DFT results

At the DFT (PBEsol) level, Ti$_{2}$TaCo$_{6}$Al$_{3}$ (Pmm2) (+0.5% (001) biaxial strain) shows a calculated band gap of 0.00 eV.

According to LDA (VWN), SrPbAsBr (Pmm2) (on the lattice of SrPbAsI) has a calculated band gap of 0.15 eV.

At the DFT (r2SCAN) level, t-hafnia shows a calculated band gap of 5.30 eV. As measured, HfO2 (P21/c) has a band gap of 5.9 eV.

According to GW (G₀W₀@PBE), ordered GaP$_{0.5}$As$_{0.5}$ (P3m1) (-3% (10$\bar{1}$0) biaxial strain) has a calculated band gap of 1.24 eV. When unstrained GaP0.5As0.5 (alloy, F-43m) is measured, the band gap is 2.05 eV.

According to HSE06@PBE, an ultrathin sheet of Sb$_{2}$SSeI$_{2}$ (biaxially strained in plane by -3%) (remark: doubtful: the step to a band edge, which was taken from another method's bands, may not hold here) has a calculated band gap of 2.40 eV.

At the PBE0@PBE level, ordered Si$_{0.5}$Ge$_{0.5}$ (Cm) shows a calculated band gap of 1.62 eV. When Si0.5Ge0.5 (alloy, amorphous) is measured, the optical gap is 1.43 eV (film, hydrogenated a-Si,Ge:H, about 50 at.% Ge, magnetron sputtered, Tauc plot).

According to vdW-DF2, ordered WTiSe$_{0.5}$Te$_{3.5}$ (P3m1) has a calculated band gap of 0.00 eV.

At the HSE06@PBE level, lithium tantalate (Pnma) shows a calculated band gap of 4.48 eV. As measured, LiTaO3 (R3c) has a band gap of 4.64 eV (optical absorption edge).

According to LAK, Ca$_{2}$CdGeO$_{5}$ (Pmm2) (applied [100]–[001] shear of +4.5%) has a calculated band gap of 2.11 eV.

According to RPBE, ordered Mg$_{0.5}$Cd$_{0.25}$Hg$_{0.25}$Te (Cm) (-0.75% (001) biaxial strain) has a calculated band gap of 1.04 eV.

At the GW (G₀W₀@PBE) level, lutetium tantalate (P$\bar{4}$m2) (under 6 GPa) (remark: doubtful: the step to a band edge, which was taken from another method's bands, may not hold here) shows a calculated band gap of 2.11 eV.

According to HSE06@PBE, Hf$_{2}$ZrSSe$_{5}$ (P3m1) (+1% (0001) biaxial strain) has a calculated band gap of 1.16 eV.

According to HSE06+D3(BJ)-ATM, ordered W$_{0.5}$Mo$_{0.5}$Se$_{2}$ (Pmmn) (uniaxial strain ∥ [010]: +1%) has a calculated band gap of 1.33 eV. Measurements on W0.5Mo0.5Se2 (monolayer, P63/mmc) find an optical gap of 1.63 eV (monolayer, 12 K, photoluminescence).

At the DFT (PBEsol) level, nickel monoaluminide (C2/m) (-2% (010) biaxial strain) shows a calculated band gap of 0.00 eV. Experiment gives unstrained NiAl (CsCl structure, Pm-3m) a band gap of 0 eV (metallic, no gap).

At the DFT-LDA level, rhombohedral tungsten disulfide shows a calculated band gap of 0.94 eV. Experimentally, it has an optical gap of 2.07 eV (3R).

According to DFT (PBEsol), HfCrC2 (P4/mmm) (remark: not the ground state) has a calculated band gap of 0.00 eV.